DFT (r2SCAN) gives CaIrAl4Si2 (P4/mmm) a mean atomic volume of 17.9 Å^3/atom. r2SCAN+rVV10 predicts that Ca4Mg3Al5 (P63/mmc) has a mean atomic volume of 23.4 Å^3/atom. DFT (r2SCAN) predicts that chalcopyrite ZnSnP2 (I-42d) has a mean atomic volume of 22.6 Å^3/atom. r2SCANh predicts that Cu16Zn7GeSi8S32 (Cm) has a mean atomic volume of 18.1 Å^3/atom. r2SCAN+U predicts that RaMo(PO4)2 (P-1) has a mean atomic volume of 14.7 Å^3/atom. r2SCAN+rVV10 predicts that Bi4HgSe7 (P-3m1) has a mean atomic volume of 28.0 Å^3/atom. DFT (r2SCAN) predicts that MnZr3(P2O7)4 (P1) has a mean atomic volume of 13.8 Å^3/atom. rVV10 gives beta-GaS (P63/mmc) a mean atomic volume of 22.4 Å^3/atom. When it is measured, the volume is 21.57 Å³/atom (diffraction). DFT (r2SCAN) gives SrLaInO4 (Pmc21) a mean atomic volume of 15.2 Å^3/atom. DFT (r2SCAN) gives cubic Zr2C (Fd-3m) a mean atomic volume of 17.5 Å^3/atom. DFT (r2SCAN) gives Ni5Cu3 (R-3m) a mean atomic volume of 10.8 Å^3/atom. HSEsol gives PbAl2Te4 (P4/nbm) a mean atomic volume of 31.0 Å^3/atom.